| compound | symmetry | theory | average volume per atom [Å^3/atom] | expt. |
|---|---|---|---|---|
| Co2Ni2BeSi3 | Pn-3m | r2SCAN | 10.2 | - |
| KMo5Se2S8 | P-1 | revTPSS | 23.9 | - |
| MoRe2As7 | Fmm2 | r2SCAN+rVV10 | 16.9 | - |
| intermetallic Fe₂PtAl₂ | No. 139 | r2SCAN | 13.1 | - |
| ordered K₀.₅Li₀.₅YGeS₃ | No. 11 | r2SCAN+rVV10 | 23.2 | - |
| intermetallic Ti₆PdAu | No. 123 | r2SCAN | 16.6 | - |
| cesium copper telluride (CsCuTe) | No. 198 | r2SCAN+rVV10 | 32.0 | - |
| sodium indium telluride (NaInTe₂) | No. 140 | r2SCAN | 31.8 | volume = 31.53 Å³/atom (diffraction) |
| barium actinium oxide (BaAc₂O₄) | No. 122 | r2SCAN | 17.6 | - |
| tin niobium oxide (SnNb₂O₆) | No. 146 | r2SCAN | 16.9 | SnNb2O6 (C2/c): volume = 12.87 Å³/atom (diffraction) |
| ordered Sc₂Sn₀.₁₂₅Si₁.₈₇₅O₇ | No. 167 | r2SCAN | 9.3 | - |
| Hg2Mo3I8 | P-1 | vdW-DF3-opt2 | 33.9 | - |